DFT results

formula & symmetry & case & theory & remark & result & expt. \\
\hline
dicopper selenide (Cu$_2$Se) & Pn-3m & - & DFT (LDA) & - & volume 21.9 Å³ per atom & Cu2Se (F-43m): volume = 16.60 Å³/atom (diffraction) \\
LuAl3O6 & R3 & +0.75% biaxial strain in the (11-20) plane & PBE+D3 & doubtful & hole mass (harmonic mean over directions) 2.343 m_e & - \\
tin germanide SnGe$_9$ & R3m & [1-100] axis strained uniaxially by -3.6% & DFT-PBEsol & - & lattice constant c 50.32 Å; density 5.441 g/cm³; mean distance to the nearest neighbour 2.457 Å; shortest distance from Ge to its first shell of neighbours 2.443 Å; longest distance from Ge to its first shell of neighbours 2.638 Å & - \\
spinel zinc indate & - & - & optB88-vdW & doubtful: it includes the strain energy of another functional's geometry & formation energy -1.70 eV per atom & - \\